First-principles data

[DFT (PBE)] Cu4Al3(11-20) surface (R-3m, No. 166), thickness t = 5.4 Å: calculated band gap = 0.0 eV [experiment: bulk Cu4Al3 (monoclinic): band gap 0 eV (metallic, no gap)]
[DFT-LDA] HfZr2Se6 (P-31m) (remark: doubtful: the gap is so narrow that the bands may be crossed or inverted): calculated band gap = 0.0 eV
[DFT (r2SCAN)] Zn2SSe (P3m1, No. 156): calculated band gap = 2.0 eV
[HSE06@PBE] GeSiO4 (C2/m, No. 12): calculated band gap = 5.7 eV
[TPSS] In3Al2P5 (Cm, No. 8): calculated band gap = 1.3 eV [experiment: In3Al2P5 (alloy, P63mc): band gap 2.23 eV (nanostructure, 300 K, photoluminescence)]
[DFT (PBEsol)] ThRhAl (P-62m), (10-10) surface, 6.1 Å film: calculated band gap = 0.0 eV
[DFT (r2SCAN)] CaFe2P2(100) surface (I4/mmm, No. 139), thickness t = 7.6 Å (remark: doubtful): calculated band gap = 0.0 eV
[DFT-LDA] Hf4Tl2Sn (Cmmm, No. 65): calculated band gap = 0.0 eV
[HSE06@PBE] 1T-tin(IV) selenide (P-3m1, No. 164), two-dimensional (2D) nanosheet, 3-layer: calculated band gap = 1.2 eV [experiment: bulk SnSe2 (P-3m1): band gap 1.0 eV]
[DFT (PBEsol)] stishovite (silicon dioxide), (110) face, thickness t = 14.8 Å: calculated band gap = 3.9 eV [experiment: bulk SiO2 (P42/mnm): optical gap 8.75 eV (single crystal, 290 K, optical absorption threshold)]
[AM05] CrCTe(100) surface (Pmn2_1, No. 31), thickness t = 8.5 Å: calculated band gap = 0.0 eV
[HSE06@PBE] In3AlGa2N6 (Cm, No. 8): calculated band gap = 1.7 eV
[DFT (r2SCAN)] NbWSi4, (010) thin film, ~12 Å slab cut parallel to {001} of the tetragonal parent structure, with As occupying the outermost Si sites: calculated band gap = 0.0 eV
[DFT (PBE)] AgCuAl2(11-20) surface (P-6m2, No. 187), thickness t = 4.3 Å: calculated band gap = 0.0 eV
[HSEsol] GeSc2Se2Te2 (Imm2), (010) surface, 8.5 Å film: calculated band gap = 1.3 eV
[hybrid DFT (HSE06)] B2NP(11-20) surface (R3m, No. 160), thickness t = 10.2 Å (remark: doubtful: the step to a band edge, which was taken from another method's bands, may not hold here): calculated band gap = 0.8 eV